Calculated properties

We ran r2SCAN on tetragonal ZnGeP<sub>2</sub> (zinc germanium phosphide) (P-4m2, #115) and found that its cell volume per atom is 19.9 A^3/atom. As measured, ZnGeP2 (I-42d) has a volume of 20.05 Å³/atom (diffraction).
When orthorhombic Ta<sub>2</sub>RuAl (Immm, #71) is calculated with MS0, the cell volume per atom is 15.7 A^3/atom.
We ran SG4 on monoclinic In<sub>3</sub>GaAsPSb<sub>2</sub> (Cm, #8) and found that its cell volume per atom is 28.9 A^3/atom.
When Pd5AlGe (P4/mmm) is calculated with PBEsol, the cell volume per atom is 15.0 A^3/atom.
When cubic BeHg<sub>3</sub>S<sub>4</sub> (P-43m, #215) is calculated with r2SCAN, the cell volume per atom is 22.5 A^3/atom.
When orthorhombic ScTiRh<sub>4</sub>Ge<sub>4</sub> (Cmmm, #65) is calculated with r2SCAN, the cell volume per atom is 16.2 A^3/atom.
When Sr3FeO (Pm-3m) is calculated with LDA, the cell volume per atom is 24.4 A^3/atom.
We ran SevenNet-l3i5 (machine-learned potential) on LaYO2Te (I4mm) and found that its cell volume per atom is 21.1 A^3/atom.
We ran HSE06 on rhombohedral CuAlTe<sub>2</sub> (copper aluminum ditelluride) (R3m, #160) (under uniaxial strain of +4.5% in the [1-100] direction) and found that its cell volume per atom is 28.3 A^3/atom.
When tetragonal CaAu<sub>3</sub>Si (I4mm, #107) is calculated with PET-OMat-S (machine-learned potential), the cell volume per atom is 20.8 A^3/atom.
We ran LDA on rhombohedral SrPb<sub>3</sub>S<sub>4</sub> (R-3m, #166) and found that its cell volume per atom is 25.6 A^3/atom.
We ran MACE-MPA-0 (machine-learned potential) on monoclinic InBiSe<sub>4</sub> (P2/c, #13) and found that its cell volume per atom is 31.8 A^3/atom.
We ran PET-MAD-S 1.6 (machine-learned potential) on β′-MoO3 (P21/c) and found that its cell volume per atom is 13.4 A^3/atom. Measurements on it find a volume of 13.18 Å³/atom (diffraction).
When rhombohedral Hg<sub>4</sub>ZnS<sub>3</sub>Se<sub>2</sub> (R3m, #160) is calculated with r2SCAN, the cell volume per atom is 26.0 A^3/atom.
When MgMoN2 (P63/mmc) (at 3 GPa) is calculated with PBEsol, the cell volume per atom is 9.5 A^3/atom. As measured, MgMoN2 (P63/mmc) at ambient pressure has a volume of 9.68 Å³/atom (298 K, diffraction).
We ran rigid-ion Morse (force field) on Al2Si2O7 (C2/m) (remark: doubtful: it relaxed to a cell whose proportions differ from the given one's by over 8%) and found that its cell volume per atom is 10.0 A^3/atom.
We ran PBEsol on trigonal Sn<sub>3</sub>Ge<sub>4</sub>C (P3m1, #156) (under uniaxial strain of +2% in the [0001] direction) and found that its cell volume per atom is 24.1 A^3/atom.
We ran r2SCAN on CaMgAu2 (P4/mmm) and found that its cell volume per atom is 20.5 A^3/atom.
When VPd (Pmma) is calculated with HSE12, the cell volume per atom is 13.7 A^3/atom.
When tetragonal K<sub>2</sub>MnCl<sub>4</sub>Br<sub>2</sub> (I4/mmm, #139) is calculated with MACE-MPA-0 (machine-learned potential), the cell volume per atom is 29.2 A^3/atom.
When 2H-tin disulfide (under uniaxial strain of +0.8% in the [11-20] direction) is calculated with r2SCAN+D3(BJ), the cell volume per atom is 23.1 A^3/atom.
We ran r2SCAN on rhombohedral In<sub>2</sub>Al<sub>5</sub>P<sub>3</sub>As<sub>4</sub> (R3m, #160) and found that its cell volume per atom is 23.3 A^3/atom.
When rhombohedral In<sub>2</sub>B<sub>5</sub>Sb<sub>7</sub> (R3m, #160) is calculated with PBEsol, the cell volume per atom is 21.5 A^3/atom.
When monoclinic Hg<sub>3</sub>GeSe<sub>4</sub> (C2, #5) is calculated with rVV10, the cell volume per atom is 28.6 A^3/atom.
When Ba2HfS2Te2 (I4/mmm) is calculated with PBEsol, the cell volume per atom is 30.2 A^3/atom.
We ran LDA on monoclinic InBiO<sub>4</sub> (P2/c, #13) (biaxial ε<sub>∥</sub> = -1.5%, (001) plane) and found that its cell volume per atom is 12.7 A^3/atom.
We ran PET-OMat-S (machine-learned potential) on monoclinic Pt<sub>4</sub>Ag (C2/m, #12) and found that its cell volume per atom is 15.9 A^3/atom.
When cubic TiOs<sub>2</sub>Sn (Fm-3m, #225) is calculated with SevenNet-l3i5 (machine-learned potential), the cell volume per atom is 16.0 A^3/atom.
When orthorhombic WNi (Pmma, #51) is calculated with HSE06, the cell volume per atom is 13.0 A^3/atom.
We ran mBEEF on CeCuOTe (P4/nmm) and found that its cell volume per atom is 19.9 A^3/atom.
When orthorhombic Cr<sub>4</sub>N (Cmmm, #65) is calculated with HSE06 (remark: doubtful: it relaxed to a cell whose proportions differ from the given one's by over 8%), the cell volume per atom is 10.2 A^3/atom.
When Ir2MnGa (P4/mmm) is calculated with MACE-MPA-0 (machine-learned potential), the cell volume per atom is 14.1 A^3/atom.